DFT results

Task: estimate the DFT-PBE result for ZrCoSi (Pnma).
Answer: net magnetization 0.00 μ_B/atom

Task: estimate the r²SCAN+rVV10 result for Ti2Cl (R-3m).
Answer: ΔHf -0.90 eV/atom

Q: What does DFT (r2SCAN) give for Gd2Cu10P7 (P-3m1)?
A: The theoretical density is 6.61 g/cm³, the ΔE vs. competing phases is 10 meV/atom, the atomization energy per atom is 4.20 eV/atom and the N(EF) is 0.39 per eV per atom.

Task: estimate the r²SCAN0 result for BeSiO3 (Pbcm).
Answer: mean atomic volume 10.3 Å^3/atom

Q: What does hybrid DFT (HSE06) give for Rb3PdH3 (P4/mbm)?
A: The theoretical Eg is 2.45 eV.

Q: What does r²SCAN+U give for TiVCl6 (R-3)?
A: The E_AFM − EFM at the same geometry is 6.3 meV per magnetic atom, the change in the magnetic energy difference (antiparallel minus parallel) per 1% volume increase is -0.39 meV per magnetic atom, the excess volume ΔV/V of the FM configuration over the antiparallel configuration is -0.11 % and the ratio of magnetic moment magnitudes, parallel to antiparallel spin order is 1.05.

Q: What does r²SCAN+U give for RbNiCrF6 (F-43m)?
A: The mean atomic volume is 13.8 Å^3/atom.

Measurements on CrCl3 (P3212) find a volume of 22.60 Å³/atom (diffraction).
Task: estimate the r²SCAN+U+rVV10 result for rhombohedral chromium(III) chloride (R-3).
Answer: mean atomic volume 22.2 Å^3/atom